DFT (LDA) gives C38H40Cl6N6O2S2 [P-1, No. 2] (at 2 GPa) a theoretical minimum direct band gap of 0.531 eV. DFT (LDA) predicts that Pt3Pd5V4 [C2, No. 5] has a N(E) within ~0.4 eV of E_F of 0.815 states/eV per atom. HSE06+D3(BJ) gives C4H9As7 [P2_1/m, No. 11] a formation energy from the elements of 0.31 eV/atom. r2SCAN+D3(BJ) gives C2H10N2OSe3W [P2_1/c, No. 14] (on the lattice of C2H10N2OS3W) a harmonic average of the effective mass of holes over crystal directions of 2.565 mₑ. DFT (PBEsol) gives AlV3N2 [P6_3/mmc, No. 194] an elastic modulus C33 of 403.4 GPa, an elastic modulus C44 of 142.5 GPa, a Hill-averaged Poisson ratio of 0.247, a longitudinal wave velocity of the polycrystalline aggregate of 8.587 km/s, a transverse sound velocity v_t of the polycrystalline aggregate of 4.977 km/s and a Debye temperature Θ_D from the average sound velocity of 751.6 K. EAM (force field) gives Ti2MoAl3 [Cmmm] (remark: without LO-TO splitting) a highest Γ-point phonon frequency of 279 cm^-1. TM predicts that Mn3PO7 [R3m] (remark: doubtful: it includes the strain energy of another functional's geometry) has a formation energy from the elements of -1.82 eV/atom. DFT (LDA) gives Al4CO4 [Cmc2_1, No. 36] (+1.5% uniaxial strain along [001], other dimensions held) an electron band mass of 0.39 mₑ. HSE03 predicts that ZrWV2C4 [C2/m] has an average volume per atom of 10.1 Å³/atom. optPBE-vdW gives FeRh [I4_1/amd, No. 141] a N(E) within ~0.2 eV of E_F of 1.414 states/eV per atom, a mean carrier speed at the Fermi energy of 2.424 10⁵ m/s, a spin polarization ratio near the Fermi energy of 14.82 % and a largest local spin magnetic moment μ_spin of 2.620 Bohr magnetons. Measurements on FeRh (CsCl type, Pm-3m) find an ordered moment of 3.3 μB (for Fe, antiferromagnetic phase, neutron diffraction). HLE17 gives fcc Cu a N(E) within ~0.2 eV of E_F of 0.251 states/eV per atom and a mean carrier speed at the Fermi energy of 13.14 10⁵ m/s. PET-OMat-S (machine-learned potential) predicts that RhPt3Nb4 [Pmmm, No. 47] has a formation energy from the elements of -0.59 eV/atom. rev-vdW-DF2 gives BiAs7O12 [P1, No. 1] an electron band mass of 1.11 mₑ. hybrid DFT (HSE06) predicts that Bi2Rb3Cs3 [P3m1, No. 156] (-0.8% biaxial strain in the (0001) plane) has a theoretical band gap E_g of 0.29 eV. DD-RSH-CAM predicts that Al3Ga2N5 [Imm2, No. 44] (+6.75% shear strain between [001] and [100]) has a theoretical minimum direct band gap of 4.885 eV. In the lab, Al0.6Ga0.4N (alloy, wurtzite, P63mc) shows a band gap of 4.72 eV (film, 295 K, optical transmission). hybrid DFT (HSE06) predicts that Ga2Fe6N [P4/mmm, No. 123] (+1.6% biaxial strain in the (001) plane) has a theoretical band gap E_g of 0.00 eV.